Calculated properties

formula; space group; case; theory; result; expt.
barium dititanate; C2/m; +3% isotropic strain within the (001) plane; DFT-PBE; "unit-cell parameter a 17.55 Å; b-axis length 4.023 Å; lattice constant c 9.343 Å; crystallographic density D_x 4.871 g/cm³; nearest-neighbor distance averaged over all atoms 2.004 Å; smallest first-neighbour distance of oxygen 1.733 Å"; unstrained BaTi2O5 (monoclinic, C2): density 5.2 g/cm³ (single crystal)
CoNiSi2; P4/mmm; -; DFT-PBE; "unit-cell parameter a 2.800 Å; lattice constant c 5.612 Å; crystallographic density D_x 6.558 g/cm³; nearest-neighbor distance averaged over all atoms 2.418 Å"; -
Ge5SiN8; I-4; -0.5% isotropic strain within the (001) plane; DFT-PBEsol; "unit-cell parameter a 6.765 Å; lattice constant c 6.780 Å; crystallographic density D_x 5.387 g/cm³; nearest-neighbor distance averaged over all atoms 1.813 Å; smallest first-neighbour distance of silicon 1.760 Å; maximum first-shell Si–neighbour separation r_max 1.760 Å"; -
Cu2CdPbO4; P4mm; -; rev-vdW-DF2; "unit-cell parameter a 3.901 Å; lattice constant c 7.698 Å; crystallographic density D_x 7.239 g/cm³; nearest-neighbor distance averaged over all atoms 2.053 Å"; -
Na2LiCrF7; Ima2; -; PBE+U; "unit-cell parameter a 10.15 Å; b-axis length 7.464 Å; lattice constant c 7.507 Å"; -
ReIrCu2N6; R-3; at 4 GPa; DFT-PBEsol; "unit-cell parameter a 5.065 Å; lattice constant c 13.43 Å; crystallographic density D_x 9.841 g/cm³; nearest-neighbor distance averaged over all atoms 1.939 Å; smallest first-neighbour distance of rhenium 1.969 Å; maximum first-shell Re–neighbour separation r_max 1.969 Å"; -
MgHg2SeTe2; P3m1; -; DFT (r2SCAN); "unit-cell parameter a 4.545 Å; lattice constant c 10.99 Å; crystallographic density D_x 6.415 g/cm³; nearest-neighbor distance averaged over all atoms 2.716 Å; smallest first-neighbour distance of tellurium 2.782 Å; maximum first-shell Te–neighbour separation r_max 2.838 Å"; -
CoZn3Fe8O16; P-4m2; -; PBE+U; "unit-cell parameter a 6.035 Å; lattice constant c 8.538 Å"; -
TiGeSi; C2/c; -; DFT-PBE; "unit-cell parameter a 4.932 Å; b-axis length 8.475 Å; lattice constant c 4.996 Å; crystallographic density D_x 5.426 g/cm³; nearest-neighbor distance averaged over all atoms 2.589 Å; lattice parameter β (conventional cell) 119.4 °"; -
Pt2Ge; P63/mmc; at 4.5 GPa; DFT-PBEsol; "unit-cell parameter a 4.196 Å; lattice constant c 5.859 Å; crystallographic density D_x 17.21 g/cm³; nearest-neighbor distance averaged over all atoms 2.558 Å; smallest first-neighbour distance of germanium 2.422 Å; maximum first-shell Ge–neighbour separation r_max 2.422 Å"; -
HfZr2S6; P-3m1; -4.5% biaxial strain in the (0001) plane; DFT-PBEsol; "unit-cell parameter a 4.475 Å; lattice constant c 9.961 Å; crystallographic density D_x 5.319 g/cm³; nearest-neighbor distance averaged over all atoms 2.606 Å; smallest first-neighbour distance of zirconium 2.618 Å; maximum first-shell Zr–neighbour separation r_max 2.685 Å"; -
lead metastannate; R32; -; DFT-PBE; "unit-cell parameter a 5.964 Å; lattice constant c 15.05 Å; crystallographic density D_x 8.038 g/cm³; nearest-neighbor distance averaged over all atoms 2.187 Å"; PbSnO3 (phase not stated): density 8.1 g/cm³
PbSiC2; P3m1; -; DFT-PBEsol; "unit-cell parameter a 3.388 Å; lattice constant c 11.27 Å; crystallographic density D_x 7.689 g/cm³; nearest-neighbor distance averaged over all atoms 2.001 Å"; -
LaSc2BiO6; R32; -; DFT-PBE; "unit-cell parameter a 5.792 Å; lattice constant c 13.96 Å; crystallographic density D_x 6.555 g/cm³; nearest-neighbor distance averaged over all atoms 2.155 Å"; -
PbCdSnTe4; R3m; uniaxial strain ε = -1.5% along [0001]; rev-vdW-DF2; "unit-cell parameter a 4.449 Å; lattice constant c 38.42 Å; crystallographic density D_x 7.177 g/cm³; nearest-neighbor distance averaged over all atoms 3.062 Å; smallest first-neighbour distance of lead 3.202 Å; maximum first-shell Pb–neighbour separation r_max 3.223 Å"; -
TlMnGeO4; Pnma; -; PBE+U; "unit-cell parameter a 11.20 Å; b-axis length 6.664 Å; lattice constant c 5.434 Å"; -
LaMnZn2; P4/mmm; -; DFT-PBEsol; "unit-cell parameter a 3.208 Å; lattice constant c 7.143 Å; crystallographic density D_x 7.335 g/cm³; nearest-neighbor distance averaged over all atoms 2.765 Å; smallest first-neighbour distance of zinc 2.620 Å; maximum first-shell Zn–neighbour separation r_max 2.622 Å"; -
Li3Cr2FeO6; C2/m; -; PBE+U; "unit-cell parameter a 12.92 Å; b-axis length 2.970 Å; lattice constant c 5.948 Å; lattice parameter β (conventional cell) 103.8 °"; -
AgPb4O4Cl; P4/n; -1.5% isotropic strain within the (001) plane; rev-vdW-DF2; "unit-cell parameter a 8.129 Å; lattice constant c 6.351 Å; crystallographic density D_x 8.199 g/cm³; nearest-neighbor distance averaged over all atoms 2.290 Å; smallest first-neighbour distance of lead 2.234 Å; maximum first-shell Pb–neighbour separation r_max 2.290 Å"; unstrained AgPb4O4Cl (P4/n): a = 8.197, c = 6.257 Å (diffraction)
carbon; Fmmm; -; rVV10; "unit-cell parameter a 2.471 Å; b-axis length 4.277 Å; lattice constant c 6.815 Å; crystallographic density D_x 2.216 g/cm³; nearest-neighbor distance averaged over all atoms 1.425 Å; smallest first-neighbour distance of carbon 1.425 Å"; "a = 2.456, b = 4.254, c = 6.696 Å (diffraction, on the paper's own axes); C (lonsdaleite (hexagonal diamond), P63/mmc): density 3.51 g/cm³ (calculated density)"
TaNb2N3; P-6m2; -; DFT-PBE; "unit-cell parameter a 2.957 Å; lattice constant c 8.665 Å; crystallographic density D_x 10.34 g/cm³; nearest-neighbor distance averaged over all atoms 2.233 Å"; -
TiSn2S6; P-3m1; -0.8% isotropic strain within the (0001) plane; PBE+D3(BJ); "unit-cell parameter a 3.549 Å; lattice constant c 17.26 Å; crystallographic density D_x 4.212 g/cm³; nearest-neighbor distance averaged over all atoms 2.518 Å; smallest first-neighbour distance of tin 2.550 Å; maximum first-shell Sn–neighbour separation r_max 2.551 Å"; -
Rb4GaVF12; P-3m1; uniaxial strain ε = +1.5% along [0001]; DFT-PBEsol; "unit-cell parameter a 5.904 Å; crystallographic density D_x 3.674 g/cm³; nearest-neighbor distance averaged over all atoms 2.049 Å; smallest first-neighbour distance of rubidium 2.689 Å; maximum first-shell Rb–neighbour separation r_max 2.956 Å; strain averaged over the two transverse directions -0.161 %"; -
InGa3TeSe3; P3m1; +0.75% biaxial strain in the (0001) plane; PBE+D3(BJ); "unit-cell parameter a 3.942 Å; lattice constant c 16.26 Å; crystallographic density D_x 5.225 g/cm³; nearest-neighbor distance averaged over all atoms 2.550 Å; smallest first-neighbour distance of tellurium 2.641 Å; maximum first-shell Te–neighbour separation r_max 2.641 Å"; -
NiAu2O4; I41/a; -; DFT-PBE; "unit-cell parameter a 5.551 Å; lattice constant c 11.14 Å; crystallographic density D_x 10.00 g/cm³; nearest-neighbor distance averaged over all atoms 1.933 Å; smallest first-neighbour distance of oxygen 1.880 Å; maximum first-shell O–neighbour separation r_max 2.078 Å"; -
rhombohedral BiFeO3; R3c; +1% biaxial strain in the (0001) plane; DFT-PBE; "unit-cell parameter a 5.675 Å; lattice constant c 13.92 Å; crystallographic density D_x 8.028 g/cm³; nearest-neighbor distance averaged over all atoms 2.029 Å; smallest first-neighbour distance of oxygen 1.961 Å; maximum first-shell O–neighbour separation r_max 2.516 Å"; "unstrained BiFeO3 (R3c): density 8.38 g/cm³ (bulk); unstrained BiFeO3 (rhombohedrally distorted perovskite, R3c): a = 5.579, c = 13.869 Å (ceramic, 298 K)"
HfZrN2; P4/mmm; -; DFT-PBE; "unit-cell parameter a 3.232 Å; lattice constant c 4.576 Å; crystallographic density D_x 10.34 g/cm³; nearest-neighbor distance averaged over all atoms 2.285 Å"; -
TiTaO4; P-4m2; at 16 GPa; DFT-PBEsol; "unit-cell parameter a 3.401 Å; lattice constant c 4.866 Å; crystallographic density D_x 8.637 g/cm³; nearest-neighbor distance averaged over all atoms 1.971 Å; smallest first-neighbour distance of titanium 1.975 Å; maximum first-shell Ti–neighbour separation r_max 1.975 Å"; -
TaMo3S8; P-6m2; -1% isotropic strain within the (0001) plane; r2SCAN+D3(BJ); "unit-cell parameter a 3.177 Å; lattice constant c 24.66 Å; crystallographic density D_x 5.588 g/cm³; nearest-neighbor distance averaged over all atoms 2.409 Å; smallest first-neighbour distance of tantalum 2.433 Å; maximum first-shell Ta–neighbour separation r_max 2.433 Å"; -
SrFe2AuGe; P4/nmm; -; DFT-PBE; "unit-cell parameter a 5.633 Å; lattice constant c 6.063 Å"; -
MgCdS2; R3m; -; DFT-PBE; "unit-cell parameter a 4.108 Å; lattice constant c 20.07 Å; crystallographic density D_x 3.412 g/cm³; nearest-neighbor distance averaged over all atoms 2.489 Å"; -
Ta3Zr2NbN3; Cm; +1.5% isotropic strain within the (001) plane; DFT (r2SCAN); "unit-cell parameter a 5.492 Å; b-axis length 9.461 Å; lattice constant c 4.979 Å; crystallographic density D_x 11.04 g/cm³; nearest-neighbor distance averaged over all atoms 2.186 Å; smallest first-neighbour distance of niobium 2.219 Å"; -